DFT results

monoclinic rubidium dihydrogen phosphite (RbH₂PO₃) (space group #14), (100) surface plane, terminated by H over P, O, RbO and O, from the bulk band edges by HSE06 => electron affinity (EA) -0.29 eV
orthorhombic SrCuScS₃ (space group #63), iron incorporated on the scandium sublattice, growth conditions most conducive to defect formation by r²SCAN with HSE06 band edges (remark: further charges may be stable) => ΔEf(q = 0) with the Fermi energy at the VBM 0.97 eV, ΔEf(q = -1) with the Fermi energy at the VBM 1.83 eV, ΔEf(q = -2) with the Fermi energy at the VBM 4.22 eV
triclinic Y₃BiO₇ (space group #2), bismuth self-interstitial, Δμ from equilibrium with the host's decomposition products by r²SCAN with HSE06 band edges (remark: further charges may be stable) => ΔEf(q = +3) with the Fermi energy at the VBM 0.53 eV, ΔEf(q = +2) with the Fermi energy at the VBM 1.89 eV, ΔEf(q = +1) with the Fermi energy at the VBM 3.23 eV
tetragonal MgCdGe₂As₄ (space group #82), germanium vacancy, Wyckoff position 2d (0, 0.5, 0.75), growth conditions most favorable for the defect by r²SCAN+rVV10 with HSE06 band edges (remark: further charges may be stable) => formation energy for EF in the middle of the band gap 1.82 eV
triclinic Er₆CoBr₁₀ (space group #2), (001) surface plane, terminated by Br over Br and Br by r²SCAN+rVV10 => Br surface-atom displacement along the outward normal, referenced to the slab center -0.04 Å
Mo0.875W0.125O3 (space group P21/c), random alloy by HSE06 => calculated Eg (with SOC) 2.78 eV, calculated bowing constant of the band gap 0.32 eV, band gap bowing with SOC 0.47 eV
monoclinic Ba₂YAlO₅ (space group #14), (100) surface plane, terminated by O over Ba, from the bulk band edges by HSE06 => E_vac − E_VBM 6.71 eV
B2 MnZn, (100) surface plane, terminated by Mn over Zn by r²SCAN => work function φ 4.06 eV
trigonal Ca₃Cu₂Zn₂As₄ (space group #164), zinc vacancy by HSE06 => (0/1−) level relative to the valence band maximum 0.00 eV, (0/1−) level's depth below the conduction band minimum 0.67 eV, (1−/2−) level relative to the valence band maximum 0.04 eV, (1−/2−) level's depth below the conduction band minimum 0.63 eV
orthorhombic Bi₃InS₆ (space group #36), (110) surface plane, terminated by S over Bi, from the bulk band edges by HSE06 => E_vac − E_VBM 6.35 eV
Pd2AuBi (space group Fm-3m), (100) surface, ending in AuBi over 2 Pd by r²SCAN => work function φ 4.14 eV
rhombohedral indium monosulfide (InS) (space group #160), nitrogen incorporated on the sulfur sublattice, at (0, 0, 0.29), Wyckoff 3a by HSE06 => (0/1−) level relative to the valence band maximum 0.71 eV, (0/1−) level's depth below the conduction band minimum 0.95 eV
orthorhombic GdRu₂SiC (space group #63), dilute Hf dopant by r²SCAN (remark: it replaces Gd; with a chemical potential of -1.9 eV for the replaced atom) => solution enthalpy referenced to the pure solute element -1.08 eV
Cr23C6-type Co₂₀Al₃B₆, (111) surface plane, terminated by Co over Co₆Al and, on the other side, terminated by Al over 3 B by r²SCAN => mean surface energy γ 2.28 J/m², mean tensile surface stress averaged over in-plane directions 2.4 N/m
h-boron nitride, beryllium incorporated on the boron sublattice adjacent to boron on the nitrogen site by HSE06 (remark: B_N–Be_B(+1) may not be converged) => (1+/0) level relative to the valence band maximum 1.83 eV, (1+/0) level's depth below the conduction band minimum 3.72 eV
monoclinic Ta₂Se₃ (space group #11), (101̄) surface plane, terminated by Se over Se and Se by r²SCAN => E_surf 0.12 J/m²
ZnSi₀.₆₂₅Ge₀.₃₇₅P₂ (space group #122), random substitutional alloy by r²SCAN => ⟨dNN(Ge–P)⟩ 2.32 Å, ⟨dNN(Si–P)⟩ 2.26 Å
cubic hafnium oxysulfide (HfOS) (space group #198), oxygen self-interstitial, growth conditions most conducive to defect formation by r²SCAN with HSE06 band edges => formation energy for EF in the middle of the band gap 2.93 eV
CoO2 (space group C2/m) by r²SCAN+U+rVV10 => average volume per atom 9.9 Å³ per atom [experiment: CoO2 (Cm): volume = 10.12 Å³/atom (diffraction)]
LiBrO4·H2O (space group C2/c), (101) surface, ending in half a plane of O over half a plane of O and H, from the bulk band edges by r²SCAN => electron affinity (EA) 4.37 eV
orthorhombic CuMnVO₄ (space group #63) by r²SCAN+U => formation enthalpy -1.93 eV/atom
tetragonal SrNiSn₃ (space group #107), (100) surface plane, terminated by SrNiSn₃ over SrNiSn₃ by r²SCAN => E_surf 0.63 J/m²
Pb0.238Ti0.762O2 (space group P42/mnm), random alloy by r²SCAN => formation enthalpy -2.71 eV/atom
orthorhombic LaGaOSe₂ (space group #29), (100) surface plane, terminated by a half-occupied layer of La₂Se₂ over Se by r²SCAN => La surface-atom displacement along the outward normal, referenced to the slab center -0.49 Å, Se surface-atom displacement along the outward normal, referenced to the slab center 0.18 Å